DFT results

Crystal & Symmetry & Case & experiment & Theory & Remark & Result \\
\hline
NaAuHg & P-6m2 & - & - & RPBE & - & bulk modulus 36 GPa \\
silver thioarsenite & R3c, #161 & -3.6% biaxial (0001) strain at constant perpendicular cell length & unstrained Ag3AsS3 (R3c): optical gap = 2.01 eV (with the transitions taken as indirect, at an unstated temperature, from a Tauc plot) & TPSS & - & calculated band gap 0.79 eV \\
GeSnN2 & R-3m & - & - & rVV10 & - & lowest optical phonon at the zone centre (negative if imaginary) -148.2 cm⁻¹ \\
Ti2Mo2CN3 & Imm2 & +6.75% shear strain between [001] and [100] & - & MACE-MPA-0 (machine-learned potential) & - & energy relative to the unstrained cell 19.66 meV/atom; shear stress 9.426 GPa \\
Pt₅Fe₄Mn & P2/m, #10 & - & - & PBEsol & not the ground state & density of states within about 0.2 eV of the Fermi level 0.767 states/eV per atom; spin polarisation near the Fermi level -23.10 %; largest spin moment on one atom 3.414 μB \\
SnYSbS₄ & - & 2D sheet & - & WC & doubtful & electron affinity 4.76 eV \\
Ga₂PSb & P-4m2, #115 & biaxial ε∥ = +2.4%, (001) plane & - & PBE & - & volume 25.9 Å³ per atom \\
SnGeSSe & R3m, #160 & - & - & MACE-MPA-0 (machine-learned potential) & without LO-TO splitting & highest zone-center phonon 217 cm⁻¹ \\
PbZnPdRu & P4mm, #99 & biaxial ε∥ = +1.6%, (001) plane & - & LDA & - & volume 15.9 Å³ per atom \\
33R-silicon carbide & R3m, #160 & - & band gap = 3.0 eV (33R, 4.2 K) & GFN1-xTB (tight binding) & - & calculated band gap 2.28 eV \\
Al₂GaIn₂P₅ & R3m, #160 & uniaxial strain ε = +3.6% along [1-100] & - & HSE06 & - & calculated smallest direct gap 1.712 eV \\
CoNiNa₂As₂ & P-4m2, #115 & - & - & PET-OMat-S (machine-learned potential) & - & volume 18.1 Å³ per atom \\
Ni₂CoFe & C2/m, #12 & - & - & MEAM (force field) & - & bulk modulus 209 GPa \\
NiPdSi & P3m1, #156 & uniaxial strain ε = +1.5% along [1-100] & - & LDA (VWN) & - & density of states within about 0.2 eV of the Fermi level 0.504 states/eV per atom \\
germanium & - & - & Knoop hardness = 800 kgf/mm² (diamond, 298 K), longitudinal speed of sound = 5400 m/s, transverse speed of sound = 3.2 km/s (cubic), Debye temperature = 374 K (compiled low-temperature limit) & PBE & - & Vickers hardness (empirical estimate) 6.666 GPa; longitudinal speed of sound in a polycrystal 4.840 km/s; transverse speed of sound in a polycrystal 2.957 km/s; elastic Debye temperature 337.6 K \\
Ga₃InO₆ & Cm, #8 & - & In0.5Ga1.5O3 (alloy, monoclinic beta-Ga2O3 type (dominant), C2/m): band gap = 4.55 eV (film) & LDA & - & calculated smallest direct gap 1.248 eV \\